Simulation summary

monoclinic CN10O6Sc17 in C2/m, no. 12 by r2SCAN => formation energy from the elements -2.54 eV atom⁻¹
trigonal InSb2Se4Te2Tl3 in P-3m1, no. 164 by r2SCANh => computed bandgap energy 0.69 eV
chalcopyrite CdGeP2 in I-42d by HSE06 => computed direct band gap 1.68 eV, crystal density 4.56 g cm⁻³ [measured: band gap 1.72 eV (chalcopyrite, 298 K, direct), density 4.48 g/cm³ (chalcopyrite)]
orthorhombic AlGe5Ni3Zn in Immm, no. 71, (211) surface plane, NSP calculation by PBEsol => surface formation energy 1.02 J/m²
trigonal B2F2O3Pb in P31m, no. 157 by rev-vdW-DF2 => volume 10.5 Å^3/atom
NbCoSn in F-43m by r2SCAN => κL along a at 300 K (BTE, r2SCAN) 22.62 W/m·K, BTE-calculated b-direction phonon thermal conductivity κph at 300 K in r2SCAN 22.62 W/m·K, c-axis lattice thermal conductivity at 300 K from the Boltzmann transport equation with r2SCAN 22.62 W/m·K, MFP below which phonons contribute 50% of κ_lat at 300 K (r²SCAN, BTE) 56.6 nm, lattice contribution to the thermal conductivity at 300 K (directional average, single isotope per element, r2SCAN + BTE) 23.33 W/m·K, relative weight of four-phonon processes in the scattering of heat-conducting phonons at 300 K (r2SCAN Boltzmann transport) 3.1 % [measured: thermal conductivity 10.8 W/(m K) (polycrystal, 95% dense, 295 K, less the electrons' part, laser flash)]
monoclinic O12Pt3Sb2Tl2 in C2/m, no. 12 by HSE06 => computed direct band gap 1.44 eV
orthorhombic Cu2SiTe3 in Pnma, no. 62, temperature: 900, bands: hse06, carriers: holes, doping: 19 by strained cells' stresses (r2SCAN) => P-wave modulus M as provided to AMSET 73 GPa
rhombohedral In3Ir4Sb3Te6 in R3, no. 146 by r2SCAN => crystal density 8.90 g cm⁻³, E_hull (compound itself excluded from the hull) 63 meV atom⁻¹, cohesive energy of the solid 3.95 eV atom⁻¹
rhombohedral CNb2Rh in R-3m, no. 166, (0001) surface plane by PBEsol => surface formation energy 2.22 J/m²
monoclinic S8SeTa3 in P2_1/m, no. 11 by vdW-DF-cx => E_hull (compound itself excluded from the hull) 22 meV atom⁻¹, total DOS at the Fermi energy 0.13 per eV per atom
hexagonal CMo5Si3 in P6_3/mcm, no. 193 by r2SCAN => shear modulus of elasticity 131 GPa, Young's modulus (Y) 334 GPa
rhombohedral GeSbSe3 in R-3, no. 148 by HSE06+D3 => computed direct band gap 0.39 eV, crystal density 5.66 g cm⁻³, E_hull (compound itself excluded from the hull) 22 meV atom⁻¹
TiTa3 in R3m by PBEsol => crystal density 14.12 g cm⁻³, E_hull (compound itself excluded from the hull) 32 meV atom⁻¹, total DOS at the Fermi energy 1.30 per eV per atom
orthorhombic Be3GeN4OSi in Imm2, no. 44 by HSE06 => computed bandgap energy 5.00 eV
tetragonal AgCrO4Pd in P4_122, no. 91 by r2SCAN+U => crystal density 6.58 g cm⁻³, E_hull (compound itself excluded from the hull) 46 meV atom⁻¹
orthorhombic O5PbTi2 in Pbam, no. 55, temperature: 300 by HSE06 => largest eigenvalue of the κl tensor at 300 K (HSE06 + BTE) 2.70 W/m·K, average lattice thermal conductivity without isotope scattering at 300 K from the Boltzmann transport equation using HSE06 2.16 W/m·K, τ_4ph⁻¹/τ_tot⁻¹ for heat-carrying phonons at T = 300 K (HSE06, Boltzmann equation) 15.4 %, HSE06 BTE mean free path Λ50 at 50% thermal conductivity accumulation at 300 K 3.1 nm, lattice thermal conductivity along the a axis at 300 K from the Boltzmann transport equation with HSE06 1.76 W/m·K, HSE06 phonon thermal conductivity in the b direction at 300 K from Boltzmann transport theory 2.70 W/m·K
orthorhombic Ge3O8Ti in Pmmm, no. 47, temperature: 300 by r2SCAN => LTC in the direction of easiest heat flow at 300 K from the phonon Boltzmann equation at the r2SCAN level 38.54 W/m·K, lattice contribution to the thermal conductivity at 300 K (directional average, single isotope per element, r2SCAN + BTE) 26.94 W/m·K, relative weight of four-phonon processes in the scattering of heat-conducting phonons at 300 K (r2SCAN Boltzmann transport) 4.0 %, MFP below which phonons contribute 50% of κ_lat at 300 K (r²SCAN, BTE) 40.7 nm, κL along a at 300 K (BTE, r2SCAN) 21.38 W/m·K, BTE-calculated b-direction phonon thermal conductivity κph at 300 K in r2SCAN 18.59 W/m·K
orthorhombic AsCdCuRb4Sn in Pmma, no. 51 by r2SCAN => volume 36.9 Å^3/atom
SrCu4Zn2 in Pnma, (001) surface by r2SCAN => surface formation energy 0.96 J/m²
orthorhombic HfO3Rb2 in Cmcm, no. 63 by r2SCAN0 (remark: without LO-TO splitting) => highest phonon wavenumber at q = 0 (without LO–TO splitting) 746 cm⁻¹
cubic AlBa2O6Pa in Fm-3m, no. 225 by r2SCAN => total magnetic moment per atom 0.00 μB per atom
LaIr3B2 in P6/mmm, (11-22) surface by r2SCAN => surface formation energy 1.63 J/m²
YPt in Cmcm by r2SCAN => shear modulus of elasticity 34 GPa, Young's modulus (Y) 93 GPa
ZnSb2Se in R3m by HSEsol => formation energy from the elements -0.30 eV atom⁻¹
Hf6Al7 in R-3m, (20-25) surface by r2SCAN => surface formation energy 1.93 J/m²
tetragonal AgIn2La3S8 in I-42d, no. 122, temperature: 300 by r2SCAN => c-axis lattice thermal conductivity at 300 K from the Boltzmann transport equation with r2SCAN 0.60 W/m·K
tetragonal lithium iron dioxide in I-42d, no. 122, temperature: 300 by Boltzmann equation in PET-OMat, on a structure that the potential relaxed and DFT didn't => isotropic average of the lattice thermal conductivity κl at 300 K from MLP-based BTE calculations 15.85 W/m·K, maximum directional lattice thermal conductivity κ_lat at T = 300 K (BTE with MLIP force constants) 18.85 W/m·K, lowest directional lattice thermal conductivity at 300 K from the Boltzmann transport equation with a machine-learning interatomic potential 14.35 W/m·K, highest-to-lowest directional ratio of lattice thermal conductivity κl at 300 K obtained by solving the BTE with a machine learning potential (MLP) 1.31, isotopically pure mean κL at 300 K (MLIP, BTE) 15.97 W/m·K, mean relative phonon linewidth at 300 K (BTE, machine-learning potential) 1.23 %
cubic Ca3SnTe4 in Pm-3m, no. 221 by r2SCAN => crystal density 4.79 g cm⁻³, E_hull (compound itself excluded from the hull) 6 meV atom⁻¹, cohesive energy of the solid 3.83 eV atom⁻¹
K3Na2AlGe2S8 in P-1 by HSE06 => computed direct band gap 3.75 eV
WTc3 in P42/mmc, (212) surface by r2SCAN => electron work function 4.47 eV
tetragonal Ba2KNb4O12 in I4/mmm, no. 139 by r2SCAN => bulk elastic modulus 195 GPa